First-principles data

crystal	symmetry	case	method	atomic volume [Å³/atom]	measured
Ti2MoNi	P4/mmm	-	r2SCAN meta-GGA	15	-
Zn3S2Te	I-4m2	+3.6% isotropic strain within the (001) plane	Stillinger-Weber (force field)	23	-
BeZn4Se3Te2	Imm2	-0.5% strain applied along the [010] axis	r2SCAN meta-GGA	24	-
Li2InCl3	Immm	-	r2SCAN meta-GGA	22	-
BaSiSe3	C2/m	-	SevenNet-0+D3(BJ) (machine-learned potential)	29	-
V4GaSnC2	P-6m2	-	r2SCAN meta-GGA	13	-
SrO	Pm-3m	-	rigid-ion Morse (force field)	15	SrO (Fm-3m): volume = 17.18 Å³/atom (diffraction)
TaWV4	Cmmm	-	r2SCAN meta-GGA	14	-
TiRh	Cmmm	-	optB88-vdW	15	TiRh (P4/mmm): volume = 14.60 Å³/atom (diffraction)
NbW2Mo	F-43m	-	rSCAN	16	-
ScCoC2	Amm2	-	MACE-MPA-0 (machine-learned potential)	11	-
HP3-silicon disulfide	-	-	PET-OMAD-S (machine-learned potential)	22	volume = 21.34 Å³/atom (diffraction)
SnPbGe3Si3	Pm	-	AM05	25	-
Pb7S3Se4	R3m	-	DFT (PBEsol)	27	-
Zr2TiNbN4	P3m1	-	HSE06 hybrid DFT	11	-
Si4CGe3	Amm2	-	GFN1-xTB (tight binding)	20	-